HISS predicts that Mo5Ta (Cmmm) has a calculated VBM–CBM gap of 0.0 eV. DFT (r2SCAN) predicts that Cl4CuGa (I-4) ((001)-plane biaxial strain: +2%) has an out-of-plane strain normal to (001) of -1.718 %. r2SCAN+SOC predicts that WV (Fd-3m) has a cell volume per atom of 15 Å³/atom. DFT (r2SCAN) gives AlZn3 (P63/mmc) a unit-cell parameter a of 5.418 Å, a c of 4.687 Å, a ρ of 6.218 g cm⁻³ and an average nearest-neighbour interatomic distance of 2.703 Å. DFT (LDA) gives Al2SeTe3Zn (P1) (remark: doubtful: it includes the strain energy of another functional's geometry) a ΔEf of -0.5 eV per atom. DFT-PBEsol predicts that La2OSe2 (Ibam) has a hole conductivity effective mass (directional harmonic mean) of 0.467 mₑ, a G_Hill of 28.99 GPa, a Hill-averaged Young's modulus of 77.21 GPa, an isotropic Poisson ratio (VRH) of 0.332 and a longitudinal sound velocity vl (polycrystalline) of 4.247 km/s. WC gives LaNiSb (F-43m) a hole conductivity effective mass (directional harmonic mean) of 0.247 mₑ. DFT-PBEsol predicts that AgCu (P-6m2) (lattice parameters set to PdAg values) has a lowest Γ-point phonon frequency excluding acoustic modes (imaginary reported as negative) of 68.03 cm⁻¹, a ρph(300 K) in the ab plane of 4.775 micro-ohm cm, a phonon-limited resistivity along the c axis at 300 K of 5.229 micro-ohm cm, a λ of 0.317 and an electron mean free path at 300 K of 16.84 nm. PET-OMat-S (machine-learned potential) predicts that GaZnZr6 (P-6m2) (remark: without LO-TO splitting) has an ω_max(Γ) of 205 cm⁻¹. DFT-PBEsol gives NaLiAl2O4 (R-3m) (1 + 1 superlattice) (remark: doubtful: two programs disagree under PBEsol) an average κL at 300 K of 17.70 W/m·K and a mean κ_lat of the monoisotopic crystal at T = 300 K of 18.03 W/m·K. DFT-PBEsol gives MgPb3Se2Te2 (R3m) a lowest Γ-point phonon frequency excluding acoustic modes (imaginary reported as negative) of 39.36 cm⁻¹. hybrid DFT (HSE06) gives Zn5Zr (Cmmm) a ΔEf of -0.2 eV per atom. DFT-PBEsol predicts that BrCa3Cl5 (Amm2) has a me* of 0.92 mₑ. DFT (r2SCAN) predicts that HgPb3Se3Te (R3m) (at 4 GPa) has a ρ of 9.399 g cm⁻³, an average nearest-neighbour interatomic distance of 2.822 Å, a distance from lead to the closest atom in its first coordination shell of 2.992 Å, a d_max from Pb to its first coordination shell of 3.372 Å and a ΔV/V of -19.01 %. hybrid DFT (HSE06) gives Cd2SSe2Sn (P3m1) a calculated lowest direct bandgap of 1.195 eV. B1WC gives LiTe2V (P63/mmc) (under biaxial strain of +2% in the (0001) plane, other dimensions fixed) a calculated VBM–CBM gap of 0.8 eV. HSEsol predicts that Os2N (P63/mmc) has a cell volume per atom of 11 Å³/atom. SCAN+rVV10 predicts that Al5N2P2Sb (Cm) has a calculated VBM–CBM gap of 0.0 eV. r2SCAN+D3(BJ) predicts that Ge2TeS2Se (Cm) (remark: doubtful) has a hole conductivity effective mass (directional harmonic mean) of 1.491 mₑ. DFT-PBEsol predicts that hexagonal barium bromide (uniaxial [1-100] strain of +1.5%) has a static k value of 12. PBEsol+DMFT predicts that CN2TiW2 (P3m1) has a largest persistent d-electron local moment in the paramagnet of 0.159 μB, a maximum instantaneous local moment of a d shell of 1.498 μB and a quasiparticle mass enhancement 1/Z of 1.131. HISS predicts that ordered Sr0.2Ca0.8O (C2/m) ((001)-plane biaxial strain: -0.8%) has a calculated VBM–CBM gap of 6.0 eV. Stillinger-Weber (force field) gives ordered Cd0.4Hg0.4Zn0.2S (R3m) a cell volume per atom of 24 Å³/atom. rVV10 predicts that Hf3S3Se2Te (P3m1) ((0001)-plane biaxial strain: +1.5%) has a lowest Γ-point phonon frequency excluding acoustic modes (imaginary reported as negative) of 17.98 cm⁻¹. optB88-vdW predicts that fluorite-type strontium chloride ((001)-plane biaxial strain: -4.5%) has a cell volume per atom of 27 Å³/atom. Experimentally, unstrained SrCl2 (Fm-3m) has a volume of 28.30 Å³/atom (diffraction). PET-OMat-S (machine-learned potential) predicts that fluorite-type nickel disilicide (remark: without LO-TO splitting) has an ω_max(Γ) of 300 cm⁻¹. DFT (r2SCAN) predicts that O4ScW (Cmmm) has a D(E) averaged from about 0.2 eV below to about 0.2 eV above EF of 0.273 states/eV per atom, a G_Hill of 93.70 GPa, a Hill-averaged Young's modulus of 246.3 GPa, an isotropic Poisson ratio (VRH) of 0.314, a longitudinal sound velocity vl (polycrystalline) of 7.030 km/s and a polycrystalline transverse sound velocity of 3.659 km/s. DD-RSH-CAM predicts that BaHMgP (P63mc) (under biaxial strain of -3% in the (0001) plane, other dimensions fixed) has a calculated VBM–CBM gap of 2.0 eV. DFT-PBEsol gives Al4AsP3 (Amm2) a ΔEf of -0.5 eV per atom. r2SCAN0 predicts that InAlAsSb (Pmm2) has a calculated VBM–CBM gap of 1.7 eV. PET-MAD-S 1.6 (machine-learned potential) gives BBa2HN2 (R-3m) a second-order elastic constant C44 of 5.20 GPa, an isotropic Poisson ratio (VRH) of 0.357, a longitudinal sound velocity vl (polycrystalline) of 3.345 km/s, a polycrystalline transverse sound velocity of 1.577 km/s and a ΘD (elastic) of 189.5 K. DFT-PBEsol predicts that AuNaSe (F-43m) (remark: without LO-TO splitting) has an ω_max(Γ) of 214 cm⁻¹.